{"compound": "Sn2Al2Pd", "space_group": "P-3m1, No. 164", "method": "DFT-LDA", "calculated density [g/cm³]": 6.454, "mean nearest-neighbour distance [Å]": 2.694, "lattice parameter along the a axis [Å]": 4.191, "c [Å]": 6.730, "average distance from the Sn site to its 7 nearest neighbors [Å]": 3.023}
{"compound": "Ni3FeSi2", "space_group": "P-3m1, No. 164", "method": "GGA-PBE", "calculated density [g/cm³]": 7.277, "mean nearest-neighbour distance [Å]": 2.341, "lattice parameter along the a axis [Å]": 3.895, "c [Å]": 5.004, "average distance from the Fe site to its 14 nearest neighbors [Å]": 2.561}
{"compound": "Heusler SnCuNi2", "method": "GGA-PBEsol", "calculated density [g/cm³]": 9.698, "mean nearest-neighbour distance [Å]": 2.554, "lattice parameter along the a axis [Å]": 5.898, "average distance from the Ni site to its 8 nearest neighbors [Å]": 2.554, "experimental value": "a = 5.932 Å (diffraction)"}
{"compound": "Cr2Ta4N3", "space_group": "C2/m, No. 12", "method": "GGA-PBEsol", "calculated density [g/cm³]": 13.44, "mean nearest-neighbour distance [Å]": 2.049, "lattice parameter along the a axis [Å]": 5.036, "b-axis length [Å]": 8.958, "c [Å]": 4.778, "∠(a, c) of the conventional cell [degrees]": 94.32}
{"compound": "ZnSn2F6", "space_group": "Immm, No. 71", "method": "GGA-PBEsol", "calculated density [g/cm³]": 5.183, "mean nearest-neighbour distance [Å]": 2.128, "lattice parameter along the a axis [Å]": 4.063, "b-axis length [Å]": 5.274, "c [Å]": 12.46, "average distance from the Sn site to its 8 nearest neighbors [Å]": 2.566}
{"compound": "Ni2Pt3Co2Pd", "space_group": "P4mm, No. 99", "method": "GGA-PBEsol", "calculated density [g/cm³]": 14.94, "mean nearest-neighbour distance [Å]": 2.605, "lattice parameter along the a axis [Å]": 2.663, "c [Å]": 14.53, "average distance from the Pd site to its 12 nearest neighbors [Å]": 2.629}
{"compound": "MoNbZr2C4", "space_group": "R3m, No. 160", "method": "GGA-PBE", "calculated density [g/cm³]": 7.340, "mean nearest-neighbour distance [Å]": 2.266, "lattice parameter along the a axis [Å]": 3.234, "c [Å]": 31.42, "average distance from the Zr site to its 6 nearest neighbors [Å]": 2.323}
{"compound": "ScLaCaO4", "space_group": "I4mm, No. 107", "method": "GGA-PBE", "calculated density [g/cm³]": 4.774, "mean nearest-neighbour distance [Å]": 2.112, "lattice parameter along the a axis [Å]": 4.033, "c [Å]": 12.31, "average distance from the Sc site to its 6 nearest neighbors [Å]": 2.070}